Calculated properties

Q: What does r²SCAN+U+rVV10 give for CuMgO2 (Cmme)?
A: The computed E_gap is 1.34 eV.

Q: What does r2SCAN give for BeS (beryllium sulfide) (Pc, No. 7)?
A: The magnetic moment per atom is 0.00 μ_B/atom.

Task: estimate the optB86b-vdW result for Ge2SSe (P21/m, No. 11).
Answer: E_form -0.29 eV/atom

Task: estimate the r²SCAN+rVV10 result for the (100) surface plane of Tl3ScIn2Se6 (thallium scandium indium selenide) (I4/mcm, No. 140).
Answer: surface formation energy 0.33 J m⁻²

Task: estimate the r2SCAN result for the (101) surface plane of Ni2ZnGe3 (nickel zinc germanide) (C2221, No. 20) (spin polarisation off).
Answer: surface formation energy 1.22 J m⁻²

Task: estimate the r2SCAN result for intermetallic PdIn3 (I-4, No. 82).
Answer: E_form -0.31 eV/atom

Task: estimate the r2SCAN result for La3NO7 (Cmmm, No. 65).
Answer: average volume per atom 16.6 Å^3/atom

Q: What does r2SCAN give for Sc9Ti2Ta2C11 (scandium titanium tantalum carbide) (P-1, No. 2)?
A: The modulus of rigidity is 112 GPa and the tensile modulus is 265 GPa.

Q: What does HSE06 give for Ca5Mg4V6O24 (calcium magnesium vanadium oxide) (I4122, No. 98)?
A: The computed smallest direct gap is 4.94 eV, the density ρ is 3.42 g/cm³ and the formation energy ΔEcp relative to the most competing phases is -32 meV/atom.
In the lab, Ca5Mg4V6O24 (Ia-3d) shows an optical gap of 2.59 eV (powder, undoped, UV-vis diffuse reflectance).

Task: estimate the r2SCAN result for intermetallic Ta6W20Cu (Im-3m, No. 229) (spin polarisation off).
Answer: E_form 0.02 eV/atom

Q: What does r2SCAN give for Pt7Sn3 (C2/m)?
A: The average volume per atom is 16.9 Å^3/atom.

Task: estimate the r²SCAN+rVV10 result for the (1-10) surface of PbHg6Cd11Se6S12 (P1).
Answer: surface formation energy 0.35 J m⁻²

Task: estimate the r²SCAN+rVV10 result for FeRb8S16Sb7 (C2, No. 5).
Answer: density ρ 3.45 g/cm³, formation energy ΔEcp relative to the most competing phases 47 meV/atom and crystal binding energy relative to isolated atoms 3.36 eV/atom

Q: What does r2SCAN give for As4Ca11Se5 (P-1, No. 2)?
A: The modulus of rigidity is 24 GPa and the tensile modulus is 59 GPa.

Task: estimate the r2SCAN result for ScZr23N32 (Pm).
Answer: E_form -1.78 eV/atom

Task: estimate the r²SCAN+U result for zircon-type O4ScV (I41/amd, No. 141).
Answer: modulus of rigidity 47 GPa and tensile modulus 129 GPa

Q: What does r²SCAN+rVV10 give for the (110) surface plane of InAlSe2 (indium aluminum selenide) (I4/mcm, No. 140)?
A: The surface formation energy is 0.24 J m⁻².

Task: estimate the HSE06+TS result for I2TeZr2 (P-62c, No. 190) (scheme: MBD-FI, parts: layers).
Answer: HSE06 exfoliation energy E_exf with TS dispersion correction 25.0 meV/Å^2

Task: estimate the r2SCAN result for MgTa2O6 (Pbcn).
Answer: computed E_gap 3.83 eV
Experiment gives MgTa2O6 (P42/mnm) an optical gap of 4.28 eV (at an unstated temperature, from the absorption edge in transmission, on a single crystal).

Q: What does HSE06 give for F2Pb3S2 (I213, No. 199)?
A: The computed smallest direct gap is 2.75 eV.

Task: estimate the r2SCAN result for He_i in SrW4Re2N9 (strontium tungsten rhenium nitride) (Amm2, No. 38).
Answer: binding energy for single-He insertion -0.24 eV, lattice volume expansion due to a single helium interstitial 1.4 Å^3 and total magnetic moment of the cell with one extra He atom relative to the pristine cell 0.00 μB

Task: estimate the r²SCAN+rVV10 result for alpha-AgGaO2.
Answer: average volume per atom 11.8 Å^3/atom
In experiments on AgGaO2 (Pna21), the volume is 13.59 Å³/atom (293 K, diffraction).

Q: What does r²SCANh give for ZnBeTe2 (I-42d)?
A: The magnetic moment per atom is 0.00 μ_B/atom.

Task: estimate the r2SCAN result for intermetallic Ti6Fe5In2 (Cmmm, No. 65) (remark: the magnetic order is undecided).
Answer: maximum atomic magnetic moment μ_max 1.90 μB, saturation magnetization 0.10 T and magnitude of the spin polarization at the Fermi level 23 %

Task: estimate the r²SCAN+rVV10 result for monoclinic MnS4Sb2.
Answer: magnetic moment per atom 0.00 μ_B/atom

Task: estimate the r2SCAN result for X2-O5SiY2 (C2/c, No. 15).
Answer: E_form -3.66 eV/atom
When it is measured, the formation enthalpy is -2868 kJ/mol, or -3.716 eV/atom (high-temperature drop solution calorimetry).

Task: estimate the r2SCAN result for CsNiCuAs2 (cesium nickel copper arsenide) (P4/nmm, No. 129).
Answer: magnetic moment per atom 0.00 μ_B/atom

Task: estimate the r²SCAN+D4 result for 1T-S2Ti.
Answer: computed smallest direct gap 0.63 eV

Task: estimate the r²SCAN+rVV10 result for LiAl5Sb4Te2 (C2).
Answer: E_form -0.40 eV/atom

Q: What does HSE06 give for F4H2Sr (Fddd, No. 70)?
A: The computed E_gap is 9.78 eV.

Q: What does r2SCAN give for Ta5Ge6 (P-1) (no spin)?
A: The E_form is -0.10 eV/atom.

Task: estimate the r²SCAN+rVV10 result for ClGa2HP2 (Pmn21, No. 31).
Answer: magnetic moment per atom 0.00 μ_B/atom